Formula	Symmetry	Method	Remark	Maximum zone-center phonon frequency (no LO-TO splitting) [cm^-1]	lab value
MgCd4Se5 (magnesium cadmium selenide)	#119	MACE-MPA-0 (machine-learned potential)	without LO-TO splitting	275	-
ZnGeN2 (zinc germanium dinitride)	#160	MACE-MPA-0+D3(BJ) (machine-learned potential)	without LO-TO splitting	729	ZnGeN2 (Pna21): highest zone-centre phonon = 785.9 cm⁻¹ (single crystal, polarized micro-Raman)
MnFePtNi intermetallic	#99	PBEsol	without LO-TO splitting	266	-
ZrTi2CN2	#139	PET-OMAD-S (machine-learned potential)	without LO-TO splitting	681	-